- TiWCN in P3m1, -3% uniaxial strain along [0001]: PET-OMat-S (machine-learned potential) strain-induced change in total energy 21.69 meV atom⁻¹, axial stress under uniaxial loading (tensile positive) -22.71 GPa
- tetragonal CaFCl in P4/nmm, No. 129, +0.75% equibiaxial strain in (001): PBEsol0 theoretical bandgap 7.81 eV
- WS<sub>2</sub>, freestanding sheet, -1.5% in-plane uniaxial strain perpendicular to the shortest lattice vector: DFT (PBE) in-plane lateral strain 0.252 %
- L10-ordered MnGa, +1% equibiaxial strain in (001): DFT (PBEsol) a-axis length 2.714 Å, unit cell dimension c 3.535 Å, theoretical density 7.951 g/cm3, average nearest-neighbor distance ⟨d<sub>NN</sub>⟩ 2.609 Å, minimum first-shell coordination distance d<sub>min</sub> of Mn 2.609 Å, longest Mn bond length in the first coordination shell 2.714 Å
- hexagonal Na<sub>2</sub>S in P6<sub>3</sub>/mmc, No. 194: DFT (PBEsol) theoretical density 2.155 g/cm3, average nearest-neighbor distance ⟨d<sub>NN</sub>⟩ 2.825 Å, a-axis length 4.633 Å, Na-site bond distance averaged over the first neighbor shell 3.059 Å [expt.: Na2S (cubic, Fm-3m): density = 1.856 g/cm³ (287 K)]
- trigonal TiVI<sub>6</sub> in P-31m, No. 162, uniaxial strain ε = -0.5% along [0001]: r2SCAN+rVV10 maximum local spin moment 2.346 Bohr magnetons
- rhombohedral Li<sub>2</sub>SnMoO<sub>6</sub> in R-3, No. 148: DFT-LDA theoretical density 5.287 g/cm3, average nearest-neighbor distance ⟨d<sub>NN</sub>⟩ 1.919 Å, a-axis length 5.040 Å, unit cell dimension c 13.90 Å, average nearest-neighbor distance at the 6-coordinate Sn site 2.044 Å
- cubic AgHgH<sub>3</sub> in Pm-3m, No. 221: DFT (PBE) (remark: doubtful: it includes the strain energy of another functional's geometry) formation enthalpy 0.72 eV per atom
- monoclinic Ca<sub>6</sub>AuGa in C2/m, No. 12: PET-OMAD-S (machine-learned potential) (remark: without LO-TO splitting) highest optical phonon frequency at Γ 191 cm-1
- cassiterite (SnO<sub>2</sub>): rigid-ion Morse (force field) cell volume per atom 12.0 Å³/atom [expt.: volume = 11.91 Å³/atom (diffraction)]
- trigonal ScAl<sub>2</sub>N<sub>3</sub> in P3m1, No. 156, +2% equibiaxial strain in (0001): revTPSS cell volume per atom 12.2 Å³/atom
- rhombohedral ZnSiN<sub>2</sub> in R3m, No. 160, -2% equibiaxial strain in (0001): GLLB-SC theoretical smallest valence-to-conduction band gap at the same k-point 1.837 eV
- CsHgAs3O6 in R3: TPSS harmonic average of the effective mass of holes over crystal directions 0.948 m0
- TaS2, sheet: DFT (PBEsol) average nearest-neighbor distance ⟨d<sub>NN</sub>⟩ 2.458 Å, height difference Δz between the highest and lowest atoms 3.063 Å, a-axis length 3.329 Å, average nearest-neighbor distance at the 6-coordinate Ta site 2.458 Å
- Hf2ZrSe4Te2 in C2/m, +2.4% biaxial strain in the (100) plane: PBE+D3(BJ) longest Hf bond length in the first coordination shell 2.894 Å, out-of-plane strain ε<sub>⊥</sub> for the (100) orientation -1.033 %
- Zr<sub>4</sub>S<sub>5</sub>Se<sub>3</sub>, freestanding sheet, ε<sub>biax</sub> = +1.6% in plane: HSE06@PBE theoretical bandgap 1.79 eV